First-principles data

FeOCl-type zirconium nitride iodide, sheet, layer number N = 1
functional: r²SCAN+D3(BJ)
computed smallest direct gap: 1.768 eV

YNbO₄ (yttrium niobate) [Imm2]
functional: HSE06@PBE
computed smallest direct gap: 5.972 eV
expt.: YNbO4 (C2/c): band gap 4.1 eV

rhombohedral bismuth selenide, sheet, layer number N = 1
functional: HSE06@PBE
computed smallest direct gap: 1.754 eV
expt.: Bi2Se3 (tetradymite-type layered, R-3m): optical gap 0.58 eV (few layers, film, 4 layers, optical absorption)

1T-HfS2 [P-3m1], sheet, 2 layers
functional: HSE06
computed smallest direct gap: 2.920 eV

GeSc₂Te₄ [I4̄m2]
functional: GGA-PBEsol
remark: doubtful: the gap is so narrow that the bands may be crossed or inverted
computed smallest direct gap: 0.071 eV

BN (boron nitride) [F4̄3m], (110) facet, 10.3 Å thick film
functional: HSE06@PBE
computed smallest direct gap: 4.615 eV
expt.: BN (hexagonal (h-BN), P63/mmc): smallest direct gap 6.45 eV (film, doped, 300 K, photocurrent excitation spectroscopy)

As₂Se₃ (arsenic triselenide) [R3̄m], sheet, layer number N = 1
functional: HSE06+D3(BJ)
remark: doubtful: the k-points may have missed a band edge, or a crossing of bands
computed smallest direct gap: 1.500 eV
expt.: bulk As2Se3 (phase not stated): smallest direct gap 2.2 eV (single crystal, optical absorption and photoconduction)

PbBaSSe(112̄0) [R3m], 4.5 Å thick film
functional: HSE06@PBE
computed smallest direct gap: 3.068 eV